Crystal & Symmetry & Case & Functional & Remark & Result & experiment \\
\hline
Zr3Sc3Ru2Pd4 & I4/mmm & +0.8% biaxial strain in the (110) plane & r²SCAN & - & lowest Γ-point phonon frequency excluding acoustic modes (imaginary reported as negative) 66.14 1/cm & - \\
Ca2ZnNi2 & Immm & +1.6% biaxial strain in the (100) plane & PBEsol & - & DOS within ~0.2 eV of E_F 0.517 states/eV per atom; elastic strain energy 2.477 meV atom⁻¹; average in-plane stress (σ_xx + σ_yy)/2 (tensile > 0) 1.317 GPa & - \\
delafossite CuInO2 & - & - & PET-MAD-S 1.6+D3(BJ) (machine-learned potential) & - & cell volume per atom 13.5 Å3/atom & volume = 13.60 Å³/atom (diffraction) \\
La7 Tl1 & Fm-3m, #225 & - & mBEEF & - & ΔE_f -0.14 eV atom⁻¹ & - \\
Te2 Zr1 & P6_3mc, #186 & - & rVV10 & - & volumetric mass density 6.008 g/cm3; avg. NN distance r_NN 2.936 angstrom; lattice parameter a 4.014 angstrom; lattice parameter c 13.72 angstrom; mean bond length between the Zr site and its 6 nearest neighbours 2.938 angstrom & Te2 Zr1 (P-3m1): density = 6.38 g/cm³ \\
Al2 Ir1 Rh1 & Fm-3m, #225 & - & PBEsol & - & DOS within ~0.2 eV of E_F 0.331 states/eV per atom; ⟨v_F⟩ 4.439 10⁵ m/s; free-carrier plasma energy averaged over all directions 4.737 eV; product of resistivity and electron mean free path, averaged over directions 16.89 10⁻¹⁶ Ω m² & - \\
C3 Cr1 Si1 Ti1 & P3m1, #156 & same cell size and shape as WTiSiC3 & r²SCAN & - & total magnetic moment per atom 0.33 μB/atom & - \\
Ga2 O7 Si2 & Fd-3m, #227 & - & MACE-MPA-0 (machine-learned potential) & - & isotropic aggregate V_P 7.970 km s⁻¹; polycrystalline transverse sound velocity 3.661 km s⁻¹; Θ_D (elastic) 592.9 K & - \\
Ag1 Cu3 Ru2 & Amm2, #38 & at a pressure of 3 GPa & r²SCAN & - & DOS within ~0.2 eV of E_F 1.108 states/eV per atom & - \\
TiPtAl5 & P4/mmm & - & HSE06 & - & ΔE_f -0.61 eV atom⁻¹ & - \\
Pd6CuAg2Zn3 & P-1 & - & SG4 & - & DOS within ~0.4 eV of E_F 0.456 states/eV per atom; mixing energy relative to Pd2CuZn and Pd2AgZn in the C2/m structure 5.529 meV atom⁻¹ & - \\
Cd1 Ga4 P4 Se1 & R3m, #160 & - & PBEsol & - & lowest Γ-point phonon frequency excluding acoustic modes (imaginary reported as negative) 35.37 1/cm & - \\
Mg2ZnSi & Amm2 & - & r2SCAN+D3(BJ) & doubtful: it includes the strain energy of another functional's geometry & ΔE_f -0.07 eV atom⁻¹ & - \\
ordered PtS0.75Se1.25 & P3m1, #156 & (0001) in-plane biaxial strain of +3% & LDA & - & calculated energy band gap 0.00 eV & - \\
Ca6 S5 Se1 & C2/m, #12 & at a pressure of 6 GPa & r²SCAN & - & maximum first-shell Se–neighbour separation r_max 2.834 angstrom; change in cell volume -8.094 % & - \\
Co2 Cu1 Nb1 & Fm-3m, #225 & same cell size and shape as NbCo2Al & HSE06 & - & DOS within ~0.2 eV of E_F 0.378 states/eV per atom; near-E_F spin polarization -6.19 %; maximum site-projected spin moment 1.983 μ_B & - \\